First-principles data

r²SCAN+rVV10 run on CaY2Te4 (space group P2/m) finished: ΔH_f = -1.74 eV atom⁻¹
r²SCAN+rVV10 run on K2MgSnI6 (space group R3) finished: ΔH_f = -1.16 eV atom⁻¹
a calculation of effective masses (r²SCAN on HSE06's structure, without spin-orbit coupling) run on CaIn2O4 (space group Fd-3m) finished: averaged hole mass from the r2SCAN meta-GGA = 3.31 m_e, conduction-band density of states effective mass = 0.32 m_e, lightest principal electron mass = 0.32 m_e, heaviest principal electron mass = 0.32 m_e, energy separation to the next conduction band at the CBM = 3.51 eV, hole density-of-states effective mass = 9.21 m_e
PBEsol, from the optical spectrum run on Zr2NbCN2 (space group P3m1), wavelength: 800, thickness: 10 finished: intraband plasma frequency = 6.53 eV
DFT-r2SCAN run on LiTh2AlSi2 (space group P-6m2) finished: atomic volume = 21.4 Å3/atom
DFT-r2SCAN run on LiRaF3 (space group Pm-3m) finished: ΔH_f = -3.73 eV atom⁻¹
linear response in PBEsol run on CaPtH3 (space group Pm-3m) finished: electron-phonon coupling constant λ = 0.31
DFT-r2SCAN run on K2LiAlP2 (space group Ibam) finished: high-frequency dielectric constant ε_∞ (r2SCAN) = 5.32
r²SCAN+rVV10 run on Li3SbS3 (space group R3m) finished: atomic volume = 19.6 Å3/atom
DFT-PBEsol run on PbZn2S2 (space group P3m1), wavelength: 555, thickness: 200 finished: polarization contrast in reflectance at 555 nm = 14 points
DFT-PBEsol run on Zn3Ga (space group Pm-3m) finished: ΔH_f = 0.04 eV atom⁻¹
r²SCAN with spin-orbit coupling run on HgICl (space group Pmc21) finished: α_R (CBM, r2SCAN) = 0.74 eV Å, proportion of conduction band edge spin polarization along one axis, r2SCAN meta-GGA = 73 %, r²SCAN-calculated overall uniaxial share of spin polarisation at the conduction band edge = 73 %, valley splitting energy at the top of the valence band with the r2SCAN meta-GGA = 0.000 meV
DFT-r2SCAN run on Sr2B2O5 (space group C2/c) finished: atomic volume = 10.6 Å3/atom [observed: Sr2B2O5 (P21/c): volume 13.58 Å³/atom (diffraction)]
DFT-r2SCAN run on Sr2Hf(CN2)4 (space group Pmna) finished: atomic volume = 16.4 Å3/atom
r²SCAN+D4 run on Se2Cl2 (space group P2/c) finished: ρ = 3.19 g/cc, energy relative to competing phases = 55 meV atom⁻¹
r²SCAN+rVV10, from the optical spectrum run on ZnInN (space group P4/nmm) finished: intraband plasma frequency = 5.20 eV
r²SCAN+rVV10 run on TlBiGe2Se6 (space group P1) finished: ΔH_f = -0.35 eV atom⁻¹
DFT-r2SCAN run on Li4Zn3O5 (space group C2) finished: magnetization M = 0.00 μB/atom
DFT-HSE06 run on chalcopyrite CdSiAs2 finished: magnetization M = 0.00 μB/atom
r²SCAN+rVV10 run on Al5SbAs4 (space group Imm2) finished: magnetization M = 0.00 μB/atom
r²SCAN+rVV10, with polar phonons by Feynman's polaron run on BaY2Te4 (space group Pnma) finished: electron large-polaron effective mass = 0.563 m_e, Fröhlich polaron mass for holes = 0.753 m_e
r²SCAN+rVV10 run on AgBiHgS3 (space group Cc) finished: magnetization M = 0.00 μB/atom
DFT-r2SCAN run on Ti2Fe3Sn (space group P-3m1), no spin finished: computed electronic band gap = 0.78 eV
a calculation of effective masses (r²SCAN on HSE06's structure, without spin-orbit coupling) run on In2AsSeBr (space group P3m1) finished: mean hole effective mass m_h* = 0.96 m_e, conduction-band density of states effective mass = 0.15 m_e, lightest principal electron mass = 0.13 m_e, heaviest principal electron mass = 0.25 m_e, energy separation to the next conduction band at the CBM = 1.52 eV, hole density-of-states effective mass = 3.01 m_e
r²SCAN+rVV10 run on Rh2UO6 (space group P-31m) finished: ρ = 8.00 g/cc, energy relative to competing phases = 149 meV atom⁻¹, energy of cohesion = 5.73 eV atom⁻¹
r²SCAN, for one domain at 0 K run on CaNH (space group R3m) finished: magnitude of the longitudinal piezoelectric coefficient d_33 along c = 6.9 pC/N
r²SCAN+rVV10 run on Pb2InS2Cl (space group P3m1) finished: ΔH_f = -0.75 eV atom⁻¹
DFT-PBEsol run on RhAuZn2 (space group P4/mmm) finished: electrical resistivity due to phonon scattering at 300 K along the least resistive direction = 6.05 micro-ohm cm, resistivity anisotropy ρ_max/ρ_min = 1.27, ρ_ph(77 K) from Ziman's resistivity formula = 1.29 micro-ohm cm, phonon-limited temperature coefficient of resistivity α (300 K) = 0.35 % per K, τ_Drude(300 K) = 30.2 fs, PBEsol plasma energy = 4.79 eV
r²SCAN, from the optical spectrum run on AuSnSb (space group P213) finished: intraband plasma frequency = 3.11 eV
DD-RSH-CAM with spin-orbit coupling run on Cs3BiCl6 (space group Fm-3m) finished: computed electronic band gap = 5.60 eV
DFT-HSE06 run on beta-Ag3VO4 finished: computed E_g^dir = 2.36 eV
DFT-PBEsol run on PaRhGa2 (space group Cmcm) finished: electron-phonon resistivity at 300 K = 50.7 micro-ohm cm